Calculated properties

trigonal ScIn3Al2N6 in P3m1, No. 156
functional: PET-OMAD-S (machine-learned potential)
enthalpy of formation: -0.70 eV atom⁻¹

Zr2Ti2Fe5Ni3 in P63/mmc
functional: DFT (PBE)
enthalpy of formation: -0.31 eV atom⁻¹

tetragonal SrMgO2 in P4/mmm, No. 123
functional: MACE-MPA-0 (machine-learned potential)
elastic tensor component C44: 73.20 GPa
Poisson's ratio (Hill): 0.220
longitudinal sound velocity v_l (polycrystalline): 6.864 km s⁻¹
isotropic aggregate V_S: 4.113 km s⁻¹
Debye temperature from elastic constants: 556.8 K

rhombohedral La3ScO6 in R3, No. 146
functional: DFT (PBEsol)
V/N: 17.2 Å³/atom

Janus SnSSe
functional: hybrid DFT (HSE06)
calculated direct gap E_g,dir: 2.054 eV

MgZn2S3 in Pmm2
functional: DFT (PBEsol)
remark: doubtful: it includes the strain energy of another functional's geometry
enthalpy of formation: -1.00 eV atom⁻¹

trigonal GaAlN2 in P3m1, No. 156, biaxial ε_∥ = +1.5%, (0001) plane
functional: DFT (PBEsol)
out-of-plane strain ε_⊥ for the (0001) orientation: -0.795 %

HfTiSiGe in Pmmm
functional: PET-OMAD-S (machine-learned potential)
lowest optical-branch frequency at the BZ center (negative for an imaginary mode): 69.12 cm-1

orthorhombic HfTiO4 in Pmn2_1, No. 31
functional: DFT (PBEsol)
V/N: 18.5 Å³/atom

W3S4Se2, two-dimensional structure, in-plane strain: +2.4%, biaxial
functional: DFT-LDA
remark: doubtful
ionization potential: 5.40 eV

2H-CrSe2, biaxial ε_∥ = +1%, (0001) plane
functional: DFT-LDA
lowest optical-branch frequency at the BZ center (negative for an imaginary mode): 26.74 cm-1

trigonal InAl2N3 in P3m1, No. 156, uniaxial [1-100] strain of -2%
functional: HSE06@PBE
calculated direct gap E_g,dir: 1.528 eV

monoclinic Y6ScGaN8 in P2/m, No. 10
functional: PET-OMAD-S (machine-learned potential)
remark: without LO-TO splitting
highest Γ-point phonon frequency: 592 cm-1

rhombohedral Sc2O3 in R3m, No. 160
functional: SevenNet-l3i5+D3(BJ) (machine-learned potential)
V/N: 12.3 Å³/atom
experiment: Sc2O3 (Ia-3): volume 11.89 Å³/atom (296 K, diffraction)

hexagonal YRu3GaBi in P-6m2, No. 187
functional: WC
remark: doubtful
net magnetization: 0.00 μ_B/atom

trigonal SiGe in P3m1, No. 156, uniaxial [11-20] strain of +3.6%
functional: GFN1-xTB (tight binding)
energy difference ΔE with respect to the unstrained lattice: 9.221 meV atom⁻¹
uniaxial stress (+ tensile, − compressive): 3.355 GPa

tetragonal ZnCdPbO3 in P4mm, No. 99
functional: rev-vdW-DF2
V/N: 16.4 Å³/atom

bcc Co
functional: BLYP
V/N: 11.6 Å³/atom
experiment: Co (Fm-3m): volume 11.13 Å³/atom (291 K, diffraction)

In2SbBr in P-6m2, at 3 GPa
functional: PBE+D4
density of states within about 0.2 eV of the Fermi energy: 0.384 states/eV per atom

orthorhombic Ga3AlP2As2 in Pmm2, No. 25, uniaxial [001] strain of +2%
functional: DFT (PBE)
calculated direct gap E_g,dir: 0.999 eV

Nb2O5 in I4/mmm
functional: SevenNet-0 (machine-learned potential)
V/N: 19.7 Å³/atom
experiment: Nb2O5 (C2/c): volume 11.91 Å³/atom (diffraction)

orthorhombic SrAg2Hg in Cmcm, No. 63, uniaxial [001] strain of +2.4%
functional: DFT-LDA
calculated E_gap: 0.00 eV

rhombohedral RuFeSi4 in R-3m, No. 166
functional: MACE-MPA-0 (machine-learned potential)
remark: without LO-TO splitting
highest Γ-point phonon frequency: 317 cm-1

Ta3W in Cmmm
functional: DFT (r2SCAN)
V/N: 17.5 Å³/atom

trigonal Fe2AsBr in P3m1, No. 156, P = 4 GPa
functional: hybrid DFT (HSE06)
calculated E_gap: 0.00 eV

monoclinic WMoC2O2 in Cm, No. 8, uniaxial [010] strain of +2%
functional: PBE+D3(BJ)
distance from tungsten to the furthest atom in its first coordination sphere: 2.133 Å
mean transverse strain ε_trans: -0.199 %

rhombohedral HfTi6C7 in R-3m, No. 166, P = 12 GPa
functional: LAK
V/N: 10.3 Å³/atom

orthorhombic In3GaAs4 in Pmm2, No. 25, biaxial ε_∥ = +1%, (001) plane
functional: DFT (PBEsol)
unit cell dimension a: 4.268 Å
b-axis lattice constant: 8.560 Å
c lattice constant: 5.906 Å
ρ: 5.494 g/cm^3
⟨d_NN⟩: 2.558 Å
distance from gallium to the closest atom in its first coordination shell: 2.482 Å

monoclinic WMoS3Se in Cm, No. 8, biaxial ε_∥ = +1.5%, (100) plane
functional: DFT (PBE)
electron effective mass m*: 0.55 m_0

cubic Na4Zn4AsP3 in P-43m, No. 215
functional: SevenNet-0 (machine-learned potential)
enthalpy of formation: -0.27 eV atom⁻¹

trigonal BaAgVF6 in P-31c, No. 163
functional: PBE+U
V/N: 18.0 Å³/atom

KLaCd2O4 in P4/mmm, +1% uniaxial strain along [100], other dimensions held
functional: DFT (PBEsol)
density of states within about 0.2 eV of the Fermi energy: 0.091 states/eV per atom
energy difference ΔE with respect to the unstrained lattice: 0.735 meV atom⁻¹
uniaxial stress (+ tensile, − compressive): 1.766 GPa